* Fe2CrS4 [Cm]: MACE-MPA-0 (machine-learned potential) (remark: without LO-TO splitting) highest zone-center phonon frequency 352 cm⁻¹
* AuUSb2 [P4/nmm], under biaxial strain of +2% in the (001) plane: HSEsol (remark: doubtful: the result may have an error that comes from the set-up or the analysis) largest spin moment on one atom 2.262 μB
* LuCsTe2 [P63/mmc]: DFT-r2SCAN hole mass (harmonic mean over directions) 0.412 m_e, shear modulus (Hill average) 18.27 GPa, Young's modulus (Hill average) 45.59 GPa, elastic constant C11 52.18 GPa, elastic constant C12 18.38 GPa
* LiBa4Bi3O12 [Im-3m]: DFT-HSE06 mean distance to the nearest neighbour 2.248 Å, lattice constant a 8.482 Å, mean distance from the Bi site to its 6 nearest neighbours 2.081 Å
* Co2Rh3 [R-3m]: DFT-r2SCAN density of states within about 0.2 eV of the Fermi level 1.156 states/eV per atom, spin polarisation near the Fermi level -22.85 %, largest spin moment on one atom 2.054 μB
* MoY2Ca3O9 [P-3m1]: DFT (LDA) calculated smallest direct gap 2.159 eV
* Zr2La2O7 [C2/m], under biaxial strain of +3% in the (001) plane: DFT-HSE06 volume 18.5 Å³ per atom [measured: unstrained Zr2La2O7 (Fd-3m): volume 14.26 Å³/atom (diffraction)]
* In3Ga4P3Sb4 [R3m], at 6 GPa: DFT-r2SCAN calculated band gap 0.00 eV
* P4SO6 [P21/c], at a pressure of 3 GPa: RS-DDH calculated smallest direct gap 4.933 eV
* Hf4B3C [Pm-3m]: r2SCAN-L density of states within about 0.2 eV of the Fermi level 0.475 states/eV per atom
* Sn5SiN8 [R-3m], using the Sn5GeN8 cell parameters: DFT-HSE06 calculated band gap 1.38 eV
* Co2NiSiO4 [Fmm2]: DFT-r2SCAN formation energy -1.54 eV per atom
* La4SbAs2Te [P2/m]: TM volume 31.2 Å³ per atom
* Mo3Ta4 [P6/mmm]: PET-MAD-S 1.6 (machine-learned potential) (remark: without LO-TO splitting) highest zone-center phonon frequency 336 cm⁻¹
* Cr3C2 [P4/mbm]: PET-OMAD-S (machine-learned potential) volume 8.3 Å³ per atom [measured: Cr3C2 (Pnma): volume 9.02 Å³/atom (diffraction)]
* Co2N [Pbcn]: AM05 calculated band gap 0.00 eV
* BiScPb2O6 [Fm-3m]: LAK volume 14.7 Å³ per atom
* CO2 [R-3m]: PBEsol+D4 volume 15.4 Å³ per atom [measured: CO2 (Pa-3): volume 14.82 Å³/atom (150 K, diffraction)]
* SrLi2S2 [I41/amd]: DFT-HSE06 formation energy -1.60 eV per atom
* MgAg2SiSeTe3 [Cm]: BLYP calculated band gap 0.59 eV
* double perovskite NbScBa2O6 [Fm-3m]: DD-r2SCANH calculated smallest direct gap 4.844 eV
* FeZnRbCsH6 [P3m1]: DFT-PBEsol elastic constant C33 159.5 GPa, elastic constant C44 8.49 GPa, Poisson's ratio (Hill average) 0.260, longitudinal speed of sound in a polycrystal 3.506 km/s, transverse speed of sound in a polycrystal 1.998 km/s, elastic Debye temperature 271.9 K
* Mn3CrV2 [R-3m], using the Mo2CrMn3 cell parameters: DFT (LDA) density of states within about 0.2 eV of the Fermi level 1.904 states/eV per atom
* Pb4SSe2Te [F222]: DFT-PBEsol volume 28.9 Å³ per atom